When a 2D sheet of BiTeCl (space group P63mc) (1 layer thick) is calculated with PBE+D3 (remark: doubtful), the electron affinity is 4.1 eV.
We ran DFT-PBE on the (001) surface of Ni (space group Fm-3m) (5.2 Å film) and found that its N(E) within ~0.2 eV of E_F is 1.591 states/eV per atom, its electron spin polarization in an energy window around E_F is -77.38 % and its max. atomic spin moment m_s is 0.725 μB.
We ran DFT (LDA) on the neutral molybdenum vacancy in MoN (space group P3m1) (36-atom host supercell, Mo-rich regime) (remark: doubtful: it includes the strain energy of another functional's geometry) and found that its formation enthalpy is -0.3 eV.
We ran DFT-PBEsol on Hg (space group P6/mmm) and found that its N(E) within ~0.4 eV of E_F is 0.259 states/eV per atom.
As measured, VBiO4 (I41/amd) has a = 7.3, c = 6.457 Å (zircon). When tetragonal zircon VBiO4 (space group I41/amd) is calculated with DFT-PBE, the length of lattice vector a is 7.398 Å and the cell length c is 6.473 Å.
We ran DFT-PBEsol on the neutral germanium vacancy in a sheet of GeBiSbTe4 (28-atom simulation cell) and found that its vertical distance between the top and bottom atoms is 10.90 Å, its average nearest-neighbor outward relaxation at the defect site is -0.250 Å and its largest displacement of a host atom is 0.264 Å.
We ran DFT-PBE on V substituting for Ta in TiTaAl6 (space group Cmmm) (1 in 4) and found that its N(E) within ~0.4 eV of E_F is 0.337 states/eV per atom.
We ran DFT-PBEsol on a (111)-oriented fluorite-type Ga2Au surface (7.0-Å-thick slab) and found that its surface energy σ is 0.8 J/m².
When Li2CdMn3O8 (space group R-3m) is calculated with DFT-PBE, the max. atomic spin moment m_s is 2.473 μB.
We ran DFT-PBE on Ga4N2PAs (space group P3m1) and found that its length of lattice vector a is 3.597 Å and its cell length c is 11.92 Å.
We ran DFT (LDA) on a (11-20)-oriented ZrHf3N4 surface (space group R-3m) (6.4-Å-thick slab) (remark: doubtful: it includes the strain energy of another functional's geometry) and found that its surface energy σ is 3.4 J/m².
We ran DFT-PBEsol on a (0001)-oriented Zr3N2 surface (space group R-3c) (10.4-Å-thick slab) and found that its average distance from each atom to its closest neighbor is 2.165 Å, its vertical distance between the film's topmost and bottommost nuclei is 9.461 Å and its min. internuclear distance is 2.042 Å.
We ran DFT (LDA) on neutral aluminum on the yttrium site in Al2YN3 (space group P-3m1) (24-atom simulation cell, with respect to the elemental phases) (remark: doubtful: it includes the strain energy of another functional's geometry) and found that its formation enthalpy is 1.2 eV.
When B1 InP is calculated with DFT-PBEsol (remark: doubtful), the N(E) within ~0.4 eV of E_F is 0.492 states/eV per atom.
When the (11-20) surface of CdZnO2 (space group R3m) (5.1 Å film) is calculated with DFT-PBE, the ionization energy is 5.7 eV.
In the lab, C (P63/mmc) shows a volume of 5.66 Å³/atom (diffraction). When hexagonal diamond (C) is calculated with DFT-PBE, the atomic volume is 6 Å3/atom.
When spinel Al2CdS4 (space group Fd-3m) is calculated with DFT-PBEsol, the enthalpy of formation is -1.0 eV per atom.
Measurements on Sb2Se3 (orthorhombic, Pbnm setting, Pnma) find an ionisation energy of 5.13 eV ((100) face, XPS valence band edge and secondary electron cut-off). We ran rev-vdW-DF2 on a 2D sheet of Sb2Se3 (space group Pnma) (1 layer thick) and found that its ionization energy is 5.5 eV.
When a (010)-oriented AlGa2InP4 surface (space group Cm) (9.9-Å-thick slab) is calculated with PBE0@PBE, the electron affinity is 3.8 eV.
We ran HSEsol on the (11-20) surface of Mg2CdZn2S5 (space group R3m) (7.9 Å film) and found that its electron affinity is 3.3 eV.
When the neutral chromium vacancy (next to 1 C) in Cr2Nb2CN (space group P21/m) (24-atom simulation cell, with respect to the elemental phases) is calculated with DFT-PBEsol, the formation enthalpy is 3.3 eV.
We ran LAK on Ge2Si (space group F222) (under -1% of biaxial strain in the (110) plane ({100} on the underlying cubic axes)) and found that its theoretical largest energy gap near the Fermi level is 0.908 eV and its theoretical energy gap between occupied and unoccupied states is 0.908 eV.
When a substitutional oxygen impurity at the boron site in hexagonal MgB2 (on 1 of 16 sublattice sites) is calculated with PBE+D3(BJ), the N(E) within ~0.4 eV of E_F is 0.207 states/eV per atom.
We ran DFT-HSE06 on TiSnSrBaO6 (space group Pmm2) and found that its theoretical energy gap is 4.0 eV.